Calculations on B2 cesium hydride with DFT-PBE yield a unit-cell edge length a of 3.850 Å. Measurements on it find a = 3.82 Å (powder, 100 K).
With DFT-PBEsol, we obtain for a thin film exposing the (10-10) face of iron selenide (thickness ≈ 10 Å, S substituted for the outermost Se) an average nearest-neighbor distance of 2.407 Å, a thickness d from the bottommost to the topmost atom of 8.274 Å and a distance from a substituent to the closest unsubstituted atom of the slab of 2.392 Å.
Calculations on the (010) face of FeB-type YPt (No. 62) (t_film = 4.5 Å) with PET-MAD-S 1.6 (machine-learned potential) yield a surface energy of 1.40 J m⁻².
With DFT-PBEsol, we obtain for rhombohedral Cu₃VSeS₃ (No. 160) a ΔHf of -0.59 eV atom⁻¹.